First-principles data

Crystal, Space group, Case, Functional, Remark, Top optical phonon [cm⁻¹], measured
indium monotelluride-II, -, -, PBE+D3, without LO-TO splitting, 81, -
Ti2NbRu3, P4/mmm, -, PET-OMAD-S (machine-learned potential), without LO-TO splitting, 338, -
CsAu3O2, P-3m1, -0.75% biaxial strain in the (10-10) plane, GGA-PBE, without LO-TO splitting, 530, -
D03 triiron aluminide, -, at 2.5 GPa, MEAM (force field), without LO-TO splitting, 346, -
Cd4S3Se, P3m1, -, GGA-PBE, without LO-TO splitting, 277, -
AgNiSn2, P-3m1, -, SevenNet-0 (machine-learned potential), without LO-TO splitting, 181, -
In2GaSb3, I-4m2, -, DFT-LDA, without LO-TO splitting, 206, -
Ga3Al3N5As, Cm, -, PET-OMat-S (machine-learned potential), without LO-TO splitting, 674, -
Zn4HfSiO8, I-4, -, GGA-PBEsol, without LO-TO splitting, 842, -
Al2PAs, R3m, -, DFT-LDA, without LO-TO splitting, 423, -
Cd2ZnTe3, Imm2, "-3% biaxial strain in the (010) plane, other dimensions held", bond-order (force field), without LO-TO splitting, 251, -
Ir2Pd, I4/mmm, "-4.5% uniaxial strain along [001], other dimensions held", GGA-PBE, without LO-TO splitting, 220, -
CsMgBi, P4/nmm, -, GGA-PBEsol, without LO-TO splitting, 237, -
C5Si7, Cm, -, PET-OMat-S (machine-learned potential), without LO-TO splitting, 1478, -
CdZnS2, P3m1, -, GGA-PBEsol, without LO-TO splitting, 324, -
aluminum antimonide, R-3m, -, GGA-PBEsol, without LO-TO splitting, 189, AlSb (F-43m): highest zone-centre phonon = 319 cm⁻¹ (infrared reststrahlen reflectivity)
antifluorite lithium telluride, Fm-3m, -, PBE+D3, without LO-TO splitting, 327, -
WS2, P63/mmc, +4.5% uniaxial strain along [1-100], r²SCAN+rVV10, without LO-TO splitting, 433, "unstrained WS2 (P63/mmc): highest zone-centre phonon = 438.3 cm⁻¹ (powder, 300 K, infrared reflectance)"
InGaSe2, P-3m1, -, PET-OMat-S+D3(BJ) (machine-learned potential), without LO-TO splitting, 260, -
thortveitite-type indium disilicate, -, -, GGA-PBEsol, without LO-TO splitting, 1131, highest zone-centre phonon = 1175 cm⁻¹ (infrared spectroscopy)
ScCrB4, Pmmm, -, MACE-MPA-0 (machine-learned potential), without LO-TO splitting, 952, -
hexagonal niobium diboride, -, "+2.4% biaxial strain in the (0001) plane, other dimensions held", GGA-PBEsol, without LO-TO splitting, 714, -
B11 ZrAg, -, -, MACE-MPA-0 (machine-learned potential), doubtful: it relaxed to a cell whose proportions differ from the given one's by over 8%; without LO-TO splitting, 202, -
Ga3Al3P4As2, Pmm2, -, SevenNet-l3i5 (machine-learned potential), without LO-TO splitting, 410, -